Calculated properties

Task: estimate the LDA+U result for Ge3SiO8 (C2/m).
Answer: calculated smallest direct gap 2.118 eV

Q: What does GW (G0W0@PBE) give for rock-salt calcium telluride (No. 225)?
A: The calculated smallest direct gap is 3.953 eV.

In experiments on ZnSnO3 (R-3) at ambient pressure, the optical gap is 3.7 eV (at an unstated temperature, by optical absorption).
Task: estimate the HSE06@PBE result for zinc metastannate (ZnSnO3) (No. 155) (at p = 5 GPa).
Answer: calculated smallest direct gap 3.225 eV

Q: What does rSCAN give for Cu2GaAlSe4 (I-4)?
A: The calculated smallest direct gap is 0.977 eV.

Task: estimate the GW (G0W0@PBE) result for ScInGa2O6 (No. 156).
Answer: calculated smallest direct gap 3.353 eV

Task: estimate the HSE06 hybrid DFT result for ordered Ge0.125Si0.875 (No. 8) (at p = 1.5 GPa).
Answer: calculated smallest direct gap 1.529 eV

Task: estimate the HSE06 hybrid DFT result for ScGaTe3 (P3m1) (on the lattice of ScInTe3).
Answer: calculated smallest direct gap 0.773 eV

Q: What does TPSS give for marcasite ruthenium diphosphide (uniaxially strained by +3% along [100], zero transverse strain)?
A: The calculated smallest direct gap is 0.924 eV.

Task: estimate the DFT (PBEsol) result for In2VPO8 (No. 38) (biaxially strained by +2.4% in the (001) plane).
Answer: calculated smallest direct gap 2.753 eV

Q: What does DFT (PBEsol) give for AlVS4 (No. 82)?
A: The calculated smallest direct gap is 1.046 eV.

Q: What does PBE0 give for YLuCl6 (No. 5) (under uniaxial strain of -0.5% in the [100] direction)?
A: The calculated smallest direct gap is 6.891 eV.

Measurements on MgO (Fm-3m) find a band gap of 7.5 eV (rocksalt, approximate value).
Task: estimate the GLLB-SC result for magnesium oxide (MgO).
Answer: calculated smallest direct gap 8.398 eV

Task: estimate the WC result for ordered Mg0.25Cd0.5Zn0.25Se (No. 82) (biaxially strained by +1.2% in the (001) plane).
Answer: calculated smallest direct gap 1.034 eV

Task: estimate the DFT-LDA result for half-Heusler lithium zinc phosphide.
Answer: calculated smallest direct gap 1.816 eV

Task: estimate the rVV10 result for ordered W0.5Mo0.5STe (No. 187) (at p = 6 GPa) (remark: doubtful: the gap is so narrow that the bands may be crossed or inverted).
Answer: calculated smallest direct gap 0.358 eV

Q: What does PW91 give for wurtzite SiGe (P63mc) (-3% uniaxial strain along [11-20])?
A: The calculated smallest direct gap is 0.339 eV.

When unstrained InGaS3 (P61) is measured, the band gap is 2.73 eV (imaging spectroscopic ellipsometry).
Q: What does DFT (PBEsol) give for InGaS3 (Cm) (+1.5% biaxial strain in the (010) plane)?
A: The calculated smallest direct gap is 1.061 eV.

Task: estimate the TPSS result for BaCa2Ti3O9 (Cmmm).
Answer: calculated smallest direct gap 2.321 eV

Task: estimate the GLLB-SC result for Ga3AsP2O12 (No. 5) (+1.6% biaxial strain in (100), no Poisson relaxation).
Answer: calculated smallest direct gap 7.056 eV

Q: What does HSE06@PBE give for HfPtS4 (No. 10) (-3.6% biaxial strain in (100), no Poisson relaxation)?
A: The calculated smallest direct gap is 1.634 eV.

Q: What does r2SCAN meta-GGA give for BeHg2S2Se (No. 156) (remark: doubtful: the gap is so narrow that the bands may be crossed or inverted)?
A: The calculated smallest direct gap is 0.140 eV.

Task: estimate the HSE06 hybrid DFT result for ordered MoS0.25Se1.25Te0.5 (No. 6).
Answer: calculated smallest direct gap 1.456 eV

When Si (Fd-3m) is measured, the smallest direct gap is 3.4 eV (300 K).
Q: What does PBEsol+SOC give for diamond cubic Si (Fd-3m)?
A: The calculated smallest direct gap is 2.481 eV.

As measured, PbF2 (Fm-3m) has a band gap of 5.84 eV (298 K, reflectance).
Q: What does HSE06 hybrid DFT give for orthorhombic lead fluoride?
A: The calculated smallest direct gap is 5.864 eV.

Task: estimate the HSEsol result for Ba2AlSbO6 (No. 123).
Answer: calculated smallest direct gap 1.885 eV

Q: What does HSE03 give for TiGeO4 (No. 30) (in the SnGeO4 lattice)?
A: The calculated smallest direct gap is 3.403 eV.

Q: What does PBE0@PBE give for CdGe2I6 (No. 164) (biaxially strained by +1% in the (0001) plane)?
A: The calculated smallest direct gap is 3.392 eV.

Measurements on CaF2 (Fm-3m) find a smallest direct gap of 12.1 eV (far-UV reflectance).
Q: What does GW (G0W0@PBE) give for calcium fluoride (CaF2) (No. 26)?
A: The calculated smallest direct gap is 10.68 eV.

Q: What does HSE06 hybrid DFT give for CuPt-ordered InP0.5As0.5 (No. 160) (+3% biaxial strain in (10-10), no Poisson relaxation)?
A: The calculated smallest direct gap is 0.348 eV.

Q: What does PBE+SOC give for AgCuAl2S4 (No. 82)?
A: The calculated smallest direct gap is 1.557 eV.

Task: estimate the PBE0 result for ordered Hg0.5Zn0.5O (No. 156).
Answer: calculated smallest direct gap 0.642 eV

Q: What does DFT-LDA give for ordered BiSbSe0.5Te2.5 (No. 160) (biaxially strained by -0.75% in the (0001) plane) (remark: doubtful: the gap is so narrow that the bands may be crossed or inverted)?
A: The calculated smallest direct gap is 0.069 eV.